First-principles data

[PBE+U] BaSrV3O9 (Cc): calculated Eg sampled on the k-grid (possibly larger than the full-zone gap, set to 0 when less than 0.1 eV) = 1.75 eV
[GGA-PBEsol] In3BP4 (P-43m), at 1 GPa: unit-cell parameter a = 5.511 Å, ρ = 4.753 g/cc, average nearest-neighbor distance = 2.220 Å, shortest P–neighbor distance in the first coordination shell = 2.038 Å, d_max from P to its first coordination shell = 2.038 Å, volume change = -1.172 %
[DFT-LDA] GeS2-II, under biaxial strain of -1.5% in the (110) plane: mean atomic volume = 21.4 Å³ per atom; vs experiment: unstrained GeS2 (I-42d): volume 22.88 Å³/atom (diffraction)
[SevenNet-0 (machine-learned potential)] Pd2PtNiSi4 (palladium platinum nickel silicide) (Pm): mean atomic volume = 14.5 Å³ per atom